First-principles data

In the lab, BiOI (P4/nmm) shows a = 3.999, c = 9.167 Å (powder XRD). With optB86b-vdW, we obtain for tetragonal BiOI (space group P4/nmm) a cell length a of 4.010 Å and a c lattice constant of 9.212 Å.

In experiments on Pb5Ge3O11 (P3), the shear modulus is 23.91 GPa (trigonal, single crystal, 298 K, Hill average of single-crystal constants, adiabatic, resonance), the Poisson's ratio is 0.249 (trigonal, single crystal, 298 K, Hill average of single-crystal constants, adiabatic, ultrasonic pulse), the C11 is 68 GPa (298 K, ultrasonic), the C12 is 25.7 GPa (298 K, ultrasonic) and the C13 is 18.9 GPa (298 K, ultrasonic). Calculations on Pb5Ge3O11 (space group P3) with vdW-DF-cx yield an aggregate shear modulus of 22.4 GPa, a polycrystalline elastic modulus E of 56.3 GPa, an aggregate Poisson's ratio of 0.256, a C11 of 65.6 GPa, a C12 of 24.3 GPa and a C13 of 18.9 GPa.

Experiment gives CaZn2 (Imma) a = 4.591, b = 7.337, c = 7.667 Å (on the paper's own axes). Calculations on CaZn2 (space group Imma) with optB86b-vdW yield a cell length a of 4.517 Å, a length of lattice vector b of 7.267 Å and a c lattice constant of 7.488 Å.

With PBEsol, we obtain for In2Te3 (space group Imm2) a cell length a of 4.361 Å, a length of lattice vector b of 13.042 Å and a c lattice constant of 6.154 Å.

When AgAuTe4 (P2/c) is measured, the bulk modulus is 41.1 GPa (low-pressure monoclinic P2/c, single crystal, 300 K, high-pressure XRD). Calculations on AgAuTe4 (space group P2/c) with revPBE, Reuss's bound, as under hydrostatic pressure yield an incompressibility of 17 GPa.

Measurements on LiCoO2 (R-3m) find a = 2.816, c = 14.08 Å (HT-LCO, layered). Calculations on layered LiCoO2 (space group R-3m) with PBEsol yield a cell length a of 2.816 Å and a c lattice constant of 13.799 Å.

Experiment gives BeAl2O4 (Pnma) a refractive index of 1.745 (chrysoberyl, at 589 nm) and a size of the birefringence of 0.009 (chrysoberyl, single crystal, natural gem). With PBE0, we obtain for BeAl2O4 (space group Pnma) (remark: of the electrons alone, at long wavelengths) a n of 1.72 and a refractive index anisotropy (Δn) of 0.00526.

When HgGa2Se4 (I-4) is measured, the smallest direct gap is 1.95 eV (thiogallate, 300 K, optical). With r2SCAN0, we obtain for defect chalcopyrite HgGa2Se4 a calculated min. direct gap of 2.79 eV.

In experiments on LaScO3 (Pnma), the band gap is 6.0 eV (onset of optical conductivity). With PBE0, we obtain for orthorhombic LaScO3 a calculated E_g of 6.63 eV.

With r2SCAN+D4, we obtain for zinc-blende BeSe (space group F-43m) a mean atomic volume of 17.0 Å³/atom.

Measurements on Bi2O2(SeO3) (Aem2) find a volume of 15.91 Å³/atom (293 K, diffraction). With r2SCAN0, we obtain for alpha-Bi2O2(SeO3) (space group Aem2) a mean atomic volume of 16.0 Å³/atom.

Calculations on Li2ZrF6 (space group P-31m) with HSEsol yield a calculated min. direct gap of 9.29 eV.

With vdW-DF3-opt2, we obtain for rutile CrO2 a calculated E_g of 0.00 eV.

With PBEsol, we obtain for MgCr2O4 (space group Cmcm) (remark: in its own antiferromagnetic order) a magnetic moment of 0.00 μB per atom.

With PBE+D3, we obtain for neighborite (NaMgF3) a C33 of 120 GPa, a C44 of 39.2 GPa and a C66 of 44.1 GPa.

Calculations on orthorhombic Al2W3O12 with PBE+D3 (remark: D3 may have made this false) yield a cell length a of 12.638 Å, a length of lattice vector b of 9.116 Å and a c lattice constant of 9.196 Å.

Experiment gives NaSc(SeO3)2 (Pnma) an optical gap of 5.5 eV (298 K, UV-vis diffuse reflectance). Calculations on NaSc(SeO3)2 (space group Pnma) with rev-vdW-DF2 yield a calculated min. direct gap of 3.82 eV.

Experiment gives GaTe (C2/m) a band gap of 1.8 eV (layered, 0 K). Calculations on monoclinic GaTe (space group C2/m) (based on the r²SCAN-rVV10 crystal structure) with QSGW yield a calculated E_g of 2.21 eV.

Calculations on CsSbS2 (space group P21/c) (based on the r²SCAN-rVV10 crystal structure) with G0W0 from r2SCAN yield a calculated E_g of 3.13 eV.

With B3LYP, we obtain for Mn2ZnAs2 (space group P-3m1) a spin magnetic moment μ_S on the manganese atom of 4.18 μB.

In experiments on Zn3P2 (P42/nmc), the Debye temperature is 320 K (tetragonal). With r2SCAN0, we obtain for α-Zn3P2 (space group P42/nmc) a Debye temperature θ_D of 380 K.

Experimentally, Ni3Al (Pm-3m) has a bulk modulus of 174 GPa. With optB86b-vdW, we obtain for γ′-Ni3Al (space group Pm-3m) an incompressibility of 192 GPa.

Calculations on TmZn (space group Pm-3m) with r2SCANh yield a formation energy per atom of -0.40 eV/atom.

As measured, Ru2MnGe (Fm-3m) has an ordered moment of 3.8 μB (for Mn, neutron diffraction). Calculations on full-Heusler Ru2MnGe with AM05 yield a spin magnetic moment μ_S on the manganese atom of 2.93 μB.

Calculations on BiMn2O5 (space group Pbam) with revTPSS (remark: in its own antiferromagnetic order) yield a magnetic moment of 0.00 μB per atom.

Measurements on Ni2P (P-62m) find a volume of 11.17 Å³/atom (diffraction). Calculations on Fe2P-type Ni2P with PBE yield a mean atomic volume of 11.2 Å³/atom.

As measured, TiFe (Pm-3m) has a C11 of 310 GPa (B2 (CsCl type), ultrasonic resonance and velocity) and a C12 of 86 GPa (B2 (CsCl type), ultrasonic resonance and velocity). With r2SCAN+D4, we obtain for TiFe (space group Pm-3m) an aggregate shear modulus of 118 GPa, a polycrystalline elastic modulus E of 299 GPa, an aggregate Poisson's ratio of 0.262, a C11 of 430 GPa, a C12 of 98.7 GPa and a C13 of 98.7 GPa.

With MS2, we obtain for Ba3MgTa2O9 (space group P-3m1) a formation energy per atom of -3.12 eV/atom.

In experiments on CdSiP2 (I-42d), the band gap is 2.2 eV. With evGW0, we obtain for CdSiP2 (space group I-42d) (on the r2SCAN structure) a calculated E_g of 2.24 eV.

In experiments on CeCu2Si2 (I4/mmm), the bulk modulus is 120 GPa. With vdW-DF-cx, we obtain for CeCu2Si2 (space group I4/mmm) an incompressibility of 125 GPa.

Measurements on InSb2Se4Br (C2/m) find a band gap of 1.35 eV (UV-vis diffuse reflectance). Calculations on InSb2Se4Br (space group C2/m) with HSE06, corrected for spin-orbit coupling yield a calculated min. direct gap of 1.67 eV.

In the lab, TiBe12 (I4/mmm) shows a shear modulus of 128 GPa (D2b), a Young's modulus of 282 GPa (D2b) and a Poisson's ratio of 0.099 (D2b). Calculations on TiBe12 (space group I4/mmm) with revPBE+D3 yield an aggregate shear modulus of 168 GPa, a polycrystalline elastic modulus E of 363 GPa, an aggregate Poisson's ratio of 0.0825, a C11 of 428 GPa, a C12 of -12.7 GPa and a C13 of 29.8 GPa.